Computed values

r2SCAN meta-GGA gives B1 Sn6 Ti10 (P-31m, no. 162) a volume dependence of the magnetic moment, ∂ln m/∂ln V of 9.58 and a bulk modulus under hydrostatic loading of 116 GPa.
r2SCAN+rVV10 predicts that Ag1 Sc1 Sn1 Te3 (P2_1/m, no. 11) has a Vzz(Sn) of -5.94 ×10²¹ V/m² and a η of the EFG at Sn of 0.29.
r2SCAN+rVV10 gives Ba2 Bi2 Pd1 (C2/m, no. 12) an interband ε2 at 3 eV of 10 and an interband ε2 at 5 eV of 6.5.
r2SCAN meta-GGA predicts that Mg14 Sn1 Zn1 (P-6m2, no. 187) has a Bader partial charge averaged over Zn sites of -2.44 e and a Bader partial charge averaged over Sn sites of -3.26 e.
r2SCAN meta-GGA gives ScZr2P3 (Pnma) a bulk resistivity times mean free path along the axis where the product is largest of 18.6 ×10⁻¹⁶ Ω m².
r2SCAN meta-GGA predicts that Ba1 F1 Rh1 Sb1 (P4/nmm, no. 129) has a net magnetic moment μ of 0.08 Bohr magnetons per atom.
r2SCAN meta-GGA gives Pd5 Sc1 Zn4 (P4/mmm, no. 123) a Bader partial charge averaged over Sc sites of 1.59 e, a Bader partial charge averaged over Pd sites of -0.67 e and a Bader partial charge averaged over Zn sites of 0.44 e.
r2SCAN meta-GGA gives Ga2 Ru1 Sc6 (P-62m, no. 189) a V/N of 20.7 Å³/atom.
r2SCAN meta-GGA gives Al1 Er1 Zn1 (P6_3/mmc, no. 194) a L* value of 72, a colour parameter a* of 8, a yellowness (b*) of 10 and a C* of 12.
r2SCAN meta-GGA gives ruthenium-99 Mössbauer spectra of Ru3 Ta2 Zr1 (P4/mmm, no. 123) an average isomer shift relative to Ru metal of 0.00 mm/s.
r2SCAN meta-GGA predicts that Au3 Sc1 Zr2 (Cmmm, no. 65) has a N(EF) of 0.63 per eV per atom.
r2SCAN meta-GGA predicts that Ba4 In2 P1 (I4/mmm, no. 139) has an indium site moment of 0.13 Bohr magnetons.
r2SCAN meta-GGA predicts that B2 Mo1 Rh5 Sc2 (P4/mbm, no. 127) has a magnitude of e²qQ/h at the Mo site of 1.18 MHz, a highest nuclear quadrupole resonance frequency of molybdenum of 0.353 MHz, a Vzz(B) of -0.36 ×10²¹ V/m², a η of the EFG at B of 0.69, a magnitude of e²qQ/h at the B site of 0.352 MHz and a highest nuclear quadrupole resonance frequency of boron of 0.190 MHz.
r2SCAN+U gives BiCoF5 (C2/c) a m*_DOS (electrons) of 13 m_e, a conduction-band effective DOS at 300 K of 1.1e+21 cm^-3, an energy offset of the next same-spin conduction band of 0.15 eV, a hole effective mass mp* of 21 m_e, a mdh* of 14 m_e and an effective DOS Nv (T = 300 K) of 1.2e+21 cm^-3.
r2SCAN+rVV10 gives PtSnS3 (Pnma) a V/N of 20.7 Å³/atom.
r2SCAN+U gives Fe3 Mn1 O5 (Cmcm, no. 63) a C44 of 72.7 GPa, a C55 of 32.4 GPa and a C66 of 55.0 GPa.
r2SCAN+rVV10 gives Sn3SeS3 (P21/m) a V/N of 26.1 Å³/atom.
r2SCAN meta-GGA predicts that La4CoPt3 (Pmm2) has a volume dependence of the magnetic moment, ∂ln m/∂ln V of 2.58 and a bulk modulus under hydrostatic loading of 74.5 GPa.
r2SCAN meta-GGA predicts that In4 La1 Pt2 Sr1 (Amm2, no. 38) has a bulk resistivity times mean free path along the axis where the product is largest of 19.8 ×10⁻¹⁶ Ω m².
HSE06 hybrid DFT predicts that CuS2Cl6 (P-1) has a computed minimum vertical gap between the valence and conduction bands of 2.15 eV.
r2SCAN+U+rVV10 gives Cl6 Fr2 Mo1 (Fm-3m, no. 225) a 4d-projected electron count per Mo site in the occupied bands of 4.4, a 3p-projected electron count per Cl site in the occupied bands of 5.5 and a mean energy of the filled chlorine 3p states measured from the valence band edge of -1.94 eV.
r2SCAN meta-GGA predicts that LiCuP3O9 (P-1) has a ΔEf of -2.15 eV/atom.
r2SCAN meta-GGA gives Hg3 Tl1 (Pm-3m, no. 221) a V/N of 27.3 Å³/atom. Measurements on Hg3 Tl1 (Pm-3m) find a volume of 24.72 Å³/atom (diffraction).
r2SCAN+rVV10 predicts that Ge1 Hg1 S4 Sr1 (Ama2, no. 40) has an energy separation between the two highest valence bands of 0.06 eV.
r2SCAN+rVV10 predicts that C12H12Br2CdN2O2 (P-1, no. 2) has a bulk modulus B of 22 GPa.
r2SCAN+U gives Mo2 O11 P3 (C2, no. 5) a VB1–VB2 splitting in the spin channel of the VBM of 0.10 eV.
r2SCAN meta-GGA gives Ca2 Ga1 Pd4 Si3 (P-4m2, no. 115) a 3p-projected electron count per Si site in the occupied bands of 3.0 and a Si 3p-band center vs. EF (occupied states) of -3.31 eV.
r2SCAN meta-GGA gives Ag3O2(CO3)2 (P21/c) a ΔEf of -0.70 eV/atom.
r2SCAN meta-GGA predicts that Ba3 Pt1 Sr2 (Immm, no. 71) (remark: metallic, and in good metals electrons carry most of the heat) has a B/G ratio of 1.74, a longitudinal sound velocity of 2.41 km s⁻¹, a shear-wave speed cs of 1.38 km s⁻¹, a vm of 1.53 km s⁻¹, a Debye temperature θD of 121 K and an amorphous limit of the lattice thermal conductivity of 0.20 W/(m K).
r2SCAN meta-GGA gives α-calcium pentafluoroaluminate (C2/c, no. 15) a valence-band hole effective mass at an angle of 10° to the reciprocal axis a* of 5.6 m_e, a mh* along b of 8.3 m_e and an effective mass of holes at 10° to the c-axis of 28 m_e.
r2SCAN meta-GGA gives Co1 Mn2 Pt9 (P4/mmm, no. 123) a bulk resistivity times mean free path along the axis where the product is largest of 10.5 ×10⁻¹⁶ Ω m² and a transport spin polarization Pt of 19 %.
r2SCAN+U+rVV10 predicts that F12 Mn1 Mo2 (P-1, no. 2) has a ΔEf of -2.70 eV/atom.